Simulation summary

We ran r²SCAN on MgMoN2 [P63/mmc] (+2.4% biaxial strain in the (11-20) plane) and found that its lattice parameter a is 2.956 Å, its c-axis lattice parameter is 10.77 Å, its density is 6.144 g/cm3, its ⟨d_NN⟩ is 2.138 Å, its minimum first-shell distance around N is 2.125 Å and its maximum first-shell N–neighbour separation r_max is 2.212 Å. When unstrained MgMoN2 (P63/mmc) is measured, a = 2.911, c = 10.55 Å (298 K, diffraction).

When Pb₄Cd₂SeS₃Te₂ [Cm] is calculated with r²SCAN, the density is 7.473 g/cm3, the ⟨d_NN⟩ is 2.919 Å, the lattice parameter a is 22.24 Å, the length of lattice vector b is 4.261 Å, the c-axis lattice parameter is 7.371 Å and the angle β between the conventional lattice vectors a and c is 109.3 °.

We ran r²SCAN on ordered Ge₀.₅Sn₀.₅ [Pmma] (remark: without LO-TO splitting) and found that its ω_max(Γ) is 240 cm-1.

We ran r²SCAN+D3(BJ)-ATM on BaZnTe₂O₇ [Ama2] (P = 7.5 GPa) and found that its computed min. direct gap is 2.492 eV.

We ran LDA on HfZn₃ [Pm3̄m] (constrained to the NbZn₃ lattice) and found that its bulk modulus K is 170 GPa.

When TaW₃ [Immm] is calculated with HSE, the density of states within about 0.2 eV of the Fermi energy is 0.301 states/eV per atom, the average electron speed at the Fermi level is 8.599 10⁵ m/s, the Hill shear modulus is 132.2 GPa, the E_Hill is 345.5 GPa, the VRH Poisson's ratio is 0.307 and the longitudinal wave speed c_L in a polycrystal is 5.035 km/s.

We ran optB86b-vdW on orthorhombic germanium selenide ((001) in-plane biaxial strain of -1.5%, no out-of-plane cell relaxation) and found that its computed min. direct gap is 0.744 eV. Experiment gives unstrained GeSe (Pnma) a smallest direct gap of 1.15 eV (single crystal, room-temperature absorption).

We ran GGA-PBEsol on hafnium germanate (HfGeO₄) [I4₁/amd] and found that its n_avg (long-wavelength limit, mean over directions) is 2.076 and its extraordinary minus ordinary refractive index is 0.126.

We ran r²SCAN+SOC on CaPdAuP₂ [I4̄m2] and found that its volume per atom is 17.7 Å³/atom.

When GaPSSe3 [P1] is calculated with r²SCAN, the min. optical phonon freq. at Γ (imag. as negative) is 60.27 cm-1, the ε_∞ (isotropic average) is 6.064 and the n_avg (long-wavelength limit, mean over directions) is 2.463.

When tricobalt nitride (Co₃N) [P6₃22] (+1.5% uniaxial strain parallel to [0001]) is calculated with PBEsol+DMFT, the computed band gap is 0.00 eV.

We ran LDA on CsAgBr₂ [R3̄m] (constrained to the RbAgBr₂ lattice) and found that its computed min. direct gap is 2.147 eV.